DFT results

crystal & space group & system & theory & remark & result & experiment \\
\hline
monoclinic CuCdGaS$_{3}$ & #8 & (010)-oriented surface, 7.7-Å-thick slab & DFT-LDA & - & E$_{vac}$ − E$_{CBM}$ 4.2 eV & - \\
monoclinic ZnHg$_{3}$Se$_{4}$ & #8 & - & r2SCAN meta-GGA & - & cell volume per atom 28 Å^3/atom & - \\
tetragonal LiMnSb & #129 & Se substitutional on Sb, site fraction 1/8 & SOGGA & doubtful & total magnetization of the cell 0.001 μ_B; largest atomic spin magnetic moment 3.863 μ_B & - \\
Ga2Si2O7 & P21/c & - & SevenNet-l3i5 (machine-learned potential) & - & Voigt–Reuss–Hill shear modulus 62.45 GPa; modulus of elasticity (Hill average) 157.9 GPa; ν$_{VRH}$ 0.264; longitudinal sound velocity v$_{l}$ (polycrystalline) 6.911 km/s; polycrystalline shear wave velocity 3.912 km/s; Θ$_{D}$ (elastic) 575.9 K & - \\
Mn2Ru4SbAs & P4/mmm & - & TM & - & calculated band-gap energy 0.0 eV & - \\
tetragonal AuAgIn & #107 & (110)-oriented surface, 6.7-Å-thick slab & HISS & - & calculated band-gap energy 0.0 eV & - \\
tetragonal Sr$_{2}$La$_{4}$Sn$_{3}$O$_{2}$ & #139 & - & r2SCAN meta-GGA & - & calculated highest occupied to lowest unoccupied eigenvalue gap 0.000 eV & - \\
tetragonal Cr$_{8}$Sn & #139 & - & PET-OMat-S (machine-learned potential) & - & stiffness matrix element C44 99.99 GPa; maximum zone-centre vibrational frequency of the computational cell 360.0 cm⁻¹; ν$_{VRH}$ 0.209; longitudinal sound velocity v$_{l}$ (polycrystalline) 5.753 km/s; polycrystalline shear wave velocity 3.490 km/s; Θ$_{D}$ (elastic) 492.9 K & - \\
orthorhombic perovskite lanthanum scandate & - & Cd substitutional on Sc, site fraction 1/8 & vdW-DF-cx & - & total magnetization of the cell 1 μ_B; largest atomic spin magnetic moment 0.150 μ_B & - \\
InGa2Sn & P4/nmm & - & DFT (PBEsol) & - & cell parameter a 4.915 Å; lattice parameter c 7.393 Å; volumetric mass density 6.936 g/cc; average nearest-neighbour interatomic distance 3.009 Å; min. internuclear distance 2.939 Å & - \\
SnBr2 & P63/m & (10-10) surface, 14.3 Å film & r2SCAN meta-GGA & - & calculated band-gap energy 2.8 eV & bulk SnBr2 (Pnma): band gap 3.4 eV (powder, 300 K, diffuse reflectance) \\
orthorhombic Sc$_{3}$Ga$_{2}$N$_{5}$ & #71 & (010)-oriented surface, 6.7-Å-thick slab & HSE06 hybrid DFT & - & E$_{vac}$ − E$_{CBM}$ 2.6 eV & - \\
trigonal Sc$_{3}$Si$_{5}$ & #157 & neutral interstitial Si, calculated in a cell of 24 atoms & DFT-LDA & doubtful: the average over energy may be far from the value at the Fermi level itself, and can even change the other way & density of states within about 0.4 eV of the Fermi energy 0.415 states/eV per atom & - \\
orthorhombic ScNiGa$_{2}$ & #63 & - & r2SCAN meta-GGA & - & density of states within about 0.4 eV of the Fermi energy 0.385 states/eV per atom; Voigt–Reuss–Hill shear modulus 69.26 GPa; modulus of elasticity (Hill average) 174.0 GPa; ν$_{VRH}$ 0.256; longitudinal sound velocity v$_{l}$ (polycrystalline) 5.661 km/s; polycrystalline shear wave velocity 3.240 km/s & - \\
hexagonal GdGa$_{2}$ & #191 & (11$\bar{2}$0)-oriented surface, 8.4-Å-thick slab & r2SCAN meta-GGA & doubtful: it includes the strain energy of another functional's geometry & surface energy σ 1.4 J/m2 & - \\
Cr2TaNbC4 & R-3m & (11-20) surface, 7.7 Å film & DFT (PBEsol) & - & surface energy σ 3.2 J/m2 & - \\